{"formula": "PdGa7Rh8F48", "sg": "R-3", "xc": "r2SCAN", "remark": "the magnetic order is undecided", "largest site-resolved magnetic moment [μB]": 0.67, "net magnetization [T]": 0.02, "energy gain of the FM state over the most stable alternative spin configuration [meV per magnetic atom]": 0.0}
{"formula": "ytterbium(III) oxide", "sg": "Ia-3", "xc": "r2SCAN", "remark": "the magnetic order is undecided", "largest site-resolved magnetic moment [μB]": 0.92, "net magnetization [T]": 0.17, "energy gain of the FM state over the most stable alternative spin configuration [meV per magnetic atom]": -1, "measured": "ordered moment = 1.86 μB (for Yb, 1.25 K, site II)"}
{"formula": "Co23Rh24PdAs24", "sg": "Pm", "xc": "r2SCAN", "remark": "the magnetic order is undecided", "largest site-resolved magnetic moment [μB]": 0.98, "net magnetization [T]": 0.23, "abs(P(E_F)) [%]": 47, "energy gain of the FM state over the most stable alternative spin configuration [meV per magnetic atom]": 4}
{"formula": "CoHf2N2", "sg": "I4/mmm", "xc": "r2SCAN", "largest site-resolved magnetic moment [μB]": 1.02, "net magnetization [T]": 0.16, "abs(P(E_F)) [%]": 80, "energy gain of the FM state over the most stable alternative spin configuration [meV per magnetic atom]": 18}
{"formula": "U3Fe2Si7", "sg": "Cmmm", "xc": "r2SCAN", "largest site-resolved magnetic moment [μB]": 2.16, "net magnetization [T]": 0.00, "abs(P(E_F)) [%]": 0.00}
{"formula": "Ba3SnN", "sg": "Imma", "xc": "r2SCAN", "largest site-resolved magnetic moment [μB]": 0.34, "net magnetization [T]": 0.01, "abs(P(E_F)) [%]": 39}
{"formula": "Sr2Ga", "sg": "Pnma", "xc": "r²SCAN+rVV10", "largest site-resolved magnetic moment [μB]": 0.08, "net magnetization [T]": 0.00, "abs(P(E_F)) [%]": 0.00}
{"formula": "Na2Mn2Si2O7", "sg": "P21/c", "xc": "r²SCAN+U", "largest site-resolved magnetic moment [μB]": 4.10, "net magnetization [T]": 0.00, "energy gain of the FM state over the most stable alternative spin configuration [meV per magnetic atom]": -17}
{"formula": "Sr7CaMnTi7O24", "sg": "R3m", "xc": "r²SCAN+U+rVV10", "largest site-resolved magnetic moment [μB]": 2.56, "net magnetization [T]": 0.00, "energy gain of the FM state over the most stable alternative spin configuration [meV per magnetic atom]": -3}
{"formula": "Sc32CuSb31", "sg": "Im-3m", "xc": "r2SCAN", "largest site-resolved magnetic moment [μB]": 0.28, "net magnetization [T]": 0.08, "abs(P(E_F)) [%]": 48, "energy gain of the FM state over the most stable alternative spin configuration [meV per magnetic atom]": 5}
{"formula": "Ag3P2O7", "sg": "Imma", "xc": "r2SCAN", "largest site-resolved magnetic moment [μB]": 0.39, "net magnetization [T]": 0.00, "energy gain of the FM state over the most stable alternative spin configuration [meV per magnetic atom]": -32}
{"formula": "In3VO6", "sg": "Ia-3", "xc": "r²SCAN+U", "largest site-resolved magnetic moment [μB]": 1.59, "net magnetization [T]": 0.00, "energy gain of the FM state over the most stable alternative spin configuration [meV per magnetic atom]": -2}
{"formula": "VO(SeO3)", "sg": "P21/c", "xc": "HSE06", "remark": "the magnetic order is undecided", "largest site-resolved magnetic moment [μB]": 0.69, "net magnetization [T]": 0.00}
{"formula": "Ta2Ni3", "sg": "I4/mmm", "xc": "r2SCAN", "largest site-resolved magnetic moment [μB]": 0.45, "net magnetization [T]": 0.18, "abs(P(E_F)) [%]": 4, "energy gain of the FM state over the most stable alternative spin configuration [meV per magnetic atom]": 4}
{"formula": "LiCr2P5O16", "sg": "Pc", "xc": "r²SCAN+U", "remark": "the magnetic order is undecided", "largest site-resolved magnetic moment [μB]": 2.43, "net magnetization [T]": 0.00, "energy gain of the FM state over the most stable alternative spin configuration [meV per magnetic atom]": 0.0}
{"formula": "CuIr2O6", "sg": "P321", "xc": "r2SCAN", "largest site-resolved magnetic moment [μB]": 0.81, "net magnetization [T]": 0.30, "abs(P(E_F)) [%]": 31, "energy gain of the FM state over the most stable alternative spin configuration [meV per magnetic atom]": -22}
{"formula": "Sr7CoRh8Te8O48", "sg": "P1", "xc": "HSE06", "remark": "the magnetic order is undecided", "largest site-resolved magnetic moment [μB]": 2.57, "net magnetization [T]": 0.13, "energy gain of the FM state over the most stable alternative spin configuration [meV per magnetic atom]": -1}
{"formula": "MnCoGa", "sg": "P-3m1", "xc": "r2SCAN", "largest site-resolved magnetic moment [μB]": 3.54, "net magnetization [T]": 0.00, "abs(P(E_F)) [%]": 0.00, "energy gain of the FM state over the most stable alternative spin configuration [meV per magnetic atom]": -25}
{"formula": "Zr7RuMo8O32", "sg": "I-42m", "xc": "r²SCAN+U", "largest site-resolved magnetic moment [μB]": 1.30, "net magnetization [T]": 0.37, "energy gain of the FM state over the most stable alternative spin configuration [meV per magnetic atom]": 1}
{"formula": "Sc5O2", "sg": "C2/c", "xc": "r2SCAN", "largest site-resolved magnetic moment [μB]": 0.27, "net magnetization [T]": 0.00, "abs(P(E_F)) [%]": 0.00, "energy gain of the FM state over the most stable alternative spin configuration [meV per magnetic atom]": -45}
{"formula": "LuMn2Ge2", "sg": "I4/mmm", "xc": "r2SCAN", "largest site-resolved magnetic moment [μB]": 3.45, "net magnetization [T]": 0.00, "abs(P(E_F)) [%]": 0.00, "energy gain of the FM state over the most stable alternative spin configuration [meV per magnetic atom]": -35, "measured": "ordered moment = 2.32 μB (polycrystal, for Mn, 2 K, neutron powder diffraction)"}
{"formula": "2H-tantalum(IV) sulfide", "xc": "r²SCAN+D4", "remark": "the magnetic order is undecided", "largest site-resolved magnetic moment [μB]": 0.32, "net magnetization [T]": 0.14, "abs(P(E_F)) [%]": 53, "energy gain of the FM state over the most stable alternative spin configuration [meV per magnetic atom]": 2}
{"formula": "Ag24MnSb7O32", "sg": "C2", "xc": "r2SCAN", "remark": "the magnetic order is undecided", "largest site-resolved magnetic moment [μB]": 2.54, "net magnetization [T]": 0.05, "energy gain of the FM state over the most stable alternative spin configuration [meV per magnetic atom]": -1}
{"formula": "Ti5Al3", "sg": "I4/mcm", "xc": "r2SCAN", "largest site-resolved magnetic moment [μB]": 0.77, "net magnetization [T]": 0.00, "abs(P(E_F)) [%]": 0.00, "energy gain of the FM state over the most stable alternative spin configuration [meV per magnetic atom]": -11.7}
{"formula": "MnHfBr6", "sg": "P-31c", "xc": "r²SCAN+rVV10", "largest site-resolved magnetic moment [μB]": 4.48, "net magnetization [T]": 0.00, "energy gain of the FM state over the most stable alternative spin configuration [meV per magnetic atom]": -1}
{"formula": "Mn2Pt5Ga", "sg": "Pbam", "xc": "r2SCAN", "largest site-resolved magnetic moment [μB]": 4.09, "net magnetization [T]": 0.00, "abs(P(E_F)) [%]": 0.00, "energy gain of the FM state over the most stable alternative spin configuration [meV per magnetic atom]": -5}
{"formula": "CoPd8", "sg": "I4/mmm", "xc": "r2SCAN", "largest site-resolved magnetic moment [μB]": 2.36, "net magnetization [T]": 0.42, "abs(P(E_F)) [%]": 48, "energy gain of the FM state over the most stable alternative spin configuration [meV per magnetic atom]": 63}
{"formula": "ZnV3O7", "sg": "Pnma", "xc": "r²SCANh", "remark": "the magnetic order is undecided", "largest site-resolved magnetic moment [μB]": 0.72, "net magnetization [T]": 0.26, "energy gain of the FM state over the most stable alternative spin configuration [meV per magnetic atom]": 1}
{"formula": "GdMg2Ir", "sg": "Cmcm", "xc": "r2SCAN", "remark": "the magnetic order is undecided", "largest site-resolved magnetic moment [μB]": 7.10, "net magnetization [T]": 0.00, "abs(P(E_F)) [%]": 0.00, "energy gain of the FM state over the most stable alternative spin configuration [meV per magnetic atom]": -3}
{"formula": "ZnFeCrO4", "sg": "Imma", "xc": "r²SCAN+U", "largest site-resolved magnetic moment [μB]": 4.00, "net magnetization [T]": 0.32, "energy gain of the FM state over the most stable alternative spin configuration [meV per magnetic atom]": -39}
{"formula": "GdCo4Sn6", "sg": "I-42m", "xc": "r2SCAN", "largest site-resolved magnetic moment [μB]": 7.12, "net magnetization [T]": 0.50, "abs(P(E_F)) [%]": 5, "energy gain of the FM state over the most stable alternative spin configuration [meV per magnetic atom]": 46}
{"formula": "Sr8V6O19", "sg": "Pmmm", "xc": "r2SCAN", "remark": "the magnetic order is undecided", "largest site-resolved magnetic moment [μB]": 1.03, "net magnetization [T]": 0.02, "abs(P(E_F)) [%]": 3, "energy gain of the FM state over the most stable alternative spin configuration [meV per magnetic atom]": 0.0}